Computed values

- La5Te5S2 (C2/m, monoclinic): r2SCAN+rVV10 G 23.8 GPa, modulus of elasticity 62.4 GPa, Poisson's coefficient ν 0.31, mass density 5.82 g/cm³, bulk modulus under hydrostatic loading 55.2 GPa, elastic anisotropy index Aᵁ 0.56
- MgAu6Ga (P4/mmm): r²SCAN G 11.1 GPa, modulus of elasticity 32.4 GPa, Poisson's coefficient ν 0.46, mass density 15.3 g/cm³, bulk modulus under hydrostatic loading 127 GPa, elastic anisotropy index Aᵁ 1.9
- SnGe2O4 (P4_2/mbc, tetragonal): r²SCAN G 28.5 GPa, modulus of elasticity 75.7 GPa, Poisson's coefficient ν 0.33, mass density 5.16 g/cm³, bulk modulus under hydrostatic loading 72.5 GPa, elastic anisotropy index Aᵁ 6.4
- Zn7Al (P-6m2): r²SCAN G 29.7 GPa, modulus of elasticity 79.0 GPa, Poisson's coefficient ν 0.33, mass density 6.81 g/cm³, bulk modulus under hydrostatic loading 68.3 GPa, elastic anisotropy index Aᵁ 2.1
- BaPtIn (C2/m, monoclinic): r²SCAN G 17.0 GPa, modulus of elasticity 44.2 GPa, Poisson's coefficient ν 0.30, mass density 8.46 g/cm³, bulk modulus under hydrostatic loading 34.5 GPa, elastic anisotropy index Aᵁ 2.0
- CrSe2 (R3m): r2SCAN+rVV10 G 22.5 GPa, modulus of elasticity 56.4 GPa, Poisson's coefficient ν 0.25, mass density 5.75 g/cm³, bulk modulus under hydrostatic loading 30.7 GPa, elastic anisotropy index Aᵁ 3.4
- Li2IrIn (F-43m, cubic): r²SCAN G 29.8 GPa, modulus of elasticity 80.5 GPa, Poisson's coefficient ν 0.35, mass density 8.68 g/cm³, bulk modulus under hydrostatic loading 90.9 GPa, elastic anisotropy index Aᵁ 3.3
- Ba2ScPt7As3 (I-4m2, tetragonal): r²SCAN G 39.7 GPa, modulus of elasticity 108 GPa, Poisson's coefficient ν 0.35, mass density 12.3 g/cm³, bulk modulus under hydrostatic loading 122 GPa, elastic anisotropy index Aᵁ 2.1
- Cr2GaN MAX phase: r²SCAN G 111 GPa, modulus of elasticity 268 GPa, Poisson's coefficient ν 0.21, mass density 6.70 g/cm³, bulk modulus under hydrostatic loading 151 GPa, elastic anisotropy index Aᵁ 0.09; vs experiment: density 6.82 g/cm³ (hexagonal, calculated from lattice parameters)
- Ba3Pd2Zn4 (C2/m, monoclinic): r²SCAN G 10.9 GPa, modulus of elasticity 29.9 GPa, Poisson's coefficient ν 0.37, mass density 6.02 g/cm³, bulk modulus under hydrostatic loading 37.7 GPa, elastic anisotropy index Aᵁ 0.34
- YMgAg4Al2 (R-3m, rhombohedral): r²SCAN G 29.5 GPa, modulus of elasticity 79.1 GPa, Poisson's coefficient ν 0.34, mass density 6.67 g/cm³, bulk modulus under hydrostatic loading 79.9 GPa, elastic anisotropy index Aᵁ 1.8
- LaPt2Al3 (P6/mmm, hexagonal): r²SCAN G 59.1 GPa, modulus of elasticity 154 GPa, Poisson's coefficient ν 0.30, mass density 9.09 g/cm³, bulk modulus under hydrostatic loading 128 GPa, elastic anisotropy index Aᵁ 0.06
- Y3Pt12Sn (P4/mmm, tetragonal): r²SCAN G 71.4 GPa, modulus of elasticity 191 GPa, Poisson's coefficient ν 0.34, mass density 16.7 g/cm³, bulk modulus under hydrostatic loading 194 GPa, elastic anisotropy index Aᵁ 0.32
- Hf2ZrTiN4 (P2/m, monoclinic): r²SCAN G 169 GPa, modulus of elasticity 418 GPa, Poisson's coefficient ν 0.24, mass density 10.2 g/cm³, bulk modulus under hydrostatic loading 269 GPa, elastic anisotropy index Aᵁ 0.30
- Fe2O(CO3)2 (P321): r2SCAN+U G 5.9 GPa, modulus of elasticity 15.0 GPa, Poisson's coefficient ν 0.27, mass density 2.09 g/cm³, bulk modulus under hydrostatic loading 7.3 GPa, elastic anisotropy index Aᵁ 4.9
- MnAu5Bi (P4/mmm, tetragonal): r²SCAN G 23.0 GPa, modulus of elasticity 64.4 GPa, Poisson's coefficient ν 0.40, mass density 14.7 g/cm³, bulk modulus under hydrostatic loading 107 GPa, elastic anisotropy index Aᵁ 0.50
- YWB4 (Pbam, orthorhombic): r²SCAN G 206 GPa, modulus of elasticity 475 GPa, Poisson's coefficient ν 0.15, mass density 8.25 g/cm³, bulk modulus under hydrostatic loading 229 GPa, elastic anisotropy index Aᵁ 0.03
- Sr5Sn2Bi (I4/mcm, tetragonal): r²SCAN G 22.4 GPa, modulus of elasticity 53.8 GPa, Poisson's coefficient ν 0.20, mass density 4.87 g/cm³, bulk modulus under hydrostatic loading 29.2 GPa, elastic anisotropy index Aᵁ 0.29
- SrCeV2O8 (I-4m2, tetragonal): r²SCAN G 38.0 GPa, modulus of elasticity 102 GPa, Poisson's coefficient ν 0.35, mass density 4.39 g/cm³, bulk modulus under hydrostatic loading 110 GPa, elastic anisotropy index Aᵁ 4.9
- ScGaAl2S6 (C2/c, monoclinic): r²SCAN G 29.7 GPa, modulus of elasticity 78.8 GPa, Poisson's coefficient ν 0.33, mass density 2.95 g/cm³, bulk modulus under hydrostatic loading 73.7 GPa, elastic anisotropy index Aᵁ 2.2
- Ni-diopside (CaNiSi2O6): r2SCAN+U G 69.7 GPa, modulus of elasticity 176 GPa, Poisson's coefficient ν 0.26, mass density 3.81 g/cm³, bulk modulus under hydrostatic loading 121 GPa, elastic anisotropy index Aᵁ 0.38; vs experiment: bulk modulus 124 GPa (single crystal, single-crystal X-ray P-V data to 7.76 GPa)
- MnRuAs (P-62m, hexagonal): r²SCAN G 74.3 GPa, modulus of elasticity 195 GPa, Poisson's coefficient ν 0.31, mass density 8.66 g/cm³, bulk modulus under hydrostatic loading 171 GPa, elastic anisotropy index Aᵁ 0.02
- Ca4C3S (R3m, rhombohedral): r2SCAN+rVV10 G 20.0 GPa, modulus of elasticity 52.9 GPa, Poisson's coefficient ν 0.32, mass density 2.23 g/cm³, bulk modulus under hydrostatic loading 49.8 GPa, elastic anisotropy index Aᵁ 2.0
- CaAuGe (Pnma, orthorhombic): r²SCAN G 41.9 GPa, modulus of elasticity 106 GPa, Poisson's coefficient ν 0.26, mass density 8.16 g/cm³, bulk modulus under hydrostatic loading 72.1 GPa, elastic anisotropy index Aᵁ 0.30
- Co2GaGe2 (P-3m1, trigonal): r²SCAN G 65.0 GPa, modulus of elasticity 171 GPa, Poisson's coefficient ν 0.31, mass density 8.23 g/cm³, bulk modulus under hydrostatic loading 150 GPa, elastic anisotropy index Aᵁ 0.41
- skutterudite RhAs3: r²SCAN G 84.0 GPa, modulus of elasticity 207 GPa, Poisson's coefficient ν 0.23, mass density 7.09 g/cm³, bulk modulus under hydrostatic loading 128 GPa, elastic anisotropy index Aᵁ 0.02; vs experiment: density 7.21 g/cm³ (skutterudite, 298 K, X-ray density), bulk modulus 130 GPa (skutterudite)
- HfZrO (P2_1/c, monoclinic): r²SCAN G 105 GPa, modulus of elasticity 263 GPa, Poisson's coefficient ν 0.25, mass density 10.2 g/cm³, bulk modulus under hydrostatic loading 177 GPa, elastic anisotropy index Aᵁ 0.03
- MgTiCo2 (P4/mmm, tetragonal): r²SCAN G 76.3 GPa, modulus of elasticity 185 GPa, Poisson's coefficient ν 0.21, mass density 5.82 g/cm³, bulk modulus under hydrostatic loading 106 GPa, elastic anisotropy index Aᵁ 0.12
- Ti2AsSe2 (R-3m, rhombohedral): r2SCAN+rVV10 G 31.2 GPa, modulus of elasticity 77.7 GPa, Poisson's coefficient ν 0.25, mass density 5.43 g/cm³, bulk modulus under hydrostatic loading 45.5 GPa, elastic anisotropy index Aᵁ 2.1
- ZnVF6 (P-1): r2SCAN+U G 26.3 GPa, modulus of elasticity 59.6 GPa, Poisson's coefficient ν 0.13, mass density 3.88 g/cm³, bulk modulus under hydrostatic loading 22.4 GPa, elastic anisotropy index Aᵁ 2.3
- Ca2CuGe2 (C2/m, monoclinic): r²SCAN G 44.3 GPa, modulus of elasticity 107 GPa, Poisson's coefficient ν 0.21, mass density 4.53 g/cm³, bulk modulus under hydrostatic loading 60.9 GPa, elastic anisotropy index Aᵁ 0.08
- Sc3NiRu2 (P4/mmm): r²SCAN G 64.2 GPa, modulus of elasticity 167 GPa, Poisson's coefficient ν 0.30, mass density 6.82 g/cm³, bulk modulus under hydrostatic loading 139 GPa, elastic anisotropy index Aᵁ 0.42